Simulation summary

KGaSe2 [I-42d] / DFT (PBE) (remark: without LO-TO splitting) / highest-frequency Γ mode without LO–TO splitting 237 cm-1
Cr4CN3 [Cmmm, orthorhombic] / SevenNet-0 (machine-learned potential) (remark: doubtful: it relaxed to a cell whose proportions differ from the given one's by over 8%; without LO-TO splitting) / highest-frequency Γ mode without LO–TO splitting 604 cm-1
CuAlC2O6 [R-3], -1.5% biaxial strain in the (0001) plane / DFT (PBEsol) (remark: without LO-TO splitting) / highest-frequency Γ mode without LO–TO splitting 1428 cm-1
Ca3CSe [Pm-3m], on the lattice of Ca3CTe / PBEsol+D3(BJ) (remark: without LO-TO splitting) / highest-frequency Γ mode without LO–TO splitting 379 cm-1
α-germanium telluride [R3m, rhombohedral], -0.8% (11-20) biaxial strain / DFT (PBEsol) (remark: without LO-TO splitting) / highest-frequency Γ mode without LO–TO splitting 120 cm-1; vs observed: unstrained GeTe (rhombohedral ferroelectric, R3m): highest zone-centre phonon 127 cm⁻¹ (Raman scattering)
fergusonite YNbO4 [C2/c] / DFT (PBEsol) (remark: without LO-TO splitting) / highest-frequency Γ mode without LO–TO splitting 799 cm-1; vs observed: highest zone-centre phonon 832 cm⁻¹ (M fergusonite (monoclinic), Raman-active modes only, Raman spectroscopy)
WSSe, atomically thin sheet, in-plane strain: -1%, biaxial / PET-OMat-S+D3(BJ) (machine-learned potential) (remark: without LO-TO splitting) / highest-frequency Γ mode without LO–TO splitting 419 cm-1
NaSbS2 [R-3m] / MACE-MPA-0 (machine-learned potential) (remark: without LO-TO splitting) / highest-frequency Γ mode without LO–TO splitting 235 cm-1
AlBN2 [R3m, rhombohedral] / DFT (PBE) (remark: without LO-TO splitting) / highest-frequency Γ mode without LO–TO splitting 1006 cm-1
ordered KAgSe0.5Te0.5 [P4mm, tetragonal], -1% (001) biaxial strain / PET-OMat-S (machine-learned potential) (remark: without LO-TO splitting) / highest-frequency Γ mode without LO–TO splitting 134 cm-1
Ta2CuAl [Pmmm] / PET-OMat-S (machine-learned potential) (remark: without LO-TO splitting) / highest-frequency Γ mode without LO–TO splitting 337 cm-1
gallium antimonide [I-4m2, tetragonal], ε_[110] = -2.25%, uniaxial / DFT (PBEsol) (remark: without LO-TO splitting) / highest-frequency Γ mode without LO–TO splitting 157 cm-1; vs observed: GaSb (F-43m): highest zone-centre phonon 226 cm⁻¹ (by Raman scattering, on a bulk sample)
HfSSe [P2/m], -3% biaxial strain in the (100) plane / rev-vdW-DF2 (remark: without LO-TO splitting) / highest-frequency Γ mode without LO–TO splitting 321 cm-1
CuIrWTi [P4mm, tetragonal] / PET-OMat-S (machine-learned potential) (remark: without LO-TO splitting) / highest-frequency Γ mode without LO–TO splitting 267 cm-1
ordered In0.5Ga0.5As [P3m1, trigonal], +1.6% equibiaxial strain in (0001), other strain components zero / r2SCAN meta-GGA (remark: without LO-TO splitting) / highest-frequency Γ mode without LO–TO splitting 251 cm-1
YAlO3 [R-3c], at 2.5 GPa / PET-MAD-S 1.6 (machine-learned potential) (remark: without LO-TO splitting) / highest-frequency Γ mode without LO–TO splitting 789 cm-1
ordered Ge1.5Si1.5N4 [C2, monoclinic] / MACE-MPA-0 (machine-learned potential) (remark: without LO-TO splitting) / highest-frequency Γ mode without LO–TO splitting 890 cm-1
BeNaSb [P6_3/mmc, hexagonal], -2.4% (0001) biaxial strain / DFT (PBEsol) (remark: without LO-TO splitting) / highest-frequency Γ mode without LO–TO splitting 589 cm-1
cubic gallium arsenide, ε = +2% along [111], all other strain components zero / bond-order (force field) (remark: without LO-TO splitting) / highest-frequency Γ mode without LO–TO splitting 299 cm-1; vs observed: unstrained GaAs (F-43m): highest zone-centre phonon 267.5 cm⁻¹ (zone-centre TO phonon)
ScInN2 [R-3m], +1.5% biaxial strain in the (0001) plane / AM05 (remark: without LO-TO splitting) / highest-frequency Γ mode without LO–TO splitting 555 cm-1
lead selenide [Fm-3m, cubic], fixed PbS cell / r2SCAN meta-GGA (remark: without LO-TO splitting) / highest-frequency Γ mode without LO–TO splitting 80 cm-1; vs observed: unstrained PbSe (Fm-3m): zone-centre TO phonon 5.4 meV, or 43.6 cm⁻¹ (far-infrared reflection)
ordered In0.5Ga0.25Al0.25Sb [P3m1, trigonal] / MACE-MPA-0 (machine-learned potential) (remark: without LO-TO splitting) / highest-frequency Γ mode without LO–TO splitting 277 cm-1
Na4BaN2 [I41/amd] / PET-MAD-S 1.6 (machine-learned potential) (remark: without LO-TO splitting) / highest-frequency Γ mode without LO–TO splitting 489 cm-1
Al3As2Bi [P3m1, trigonal] / PET-MAD-S 1.6 (machine-learned potential) (remark: without LO-TO splitting) / highest-frequency Γ mode without LO–TO splitting 362 cm-1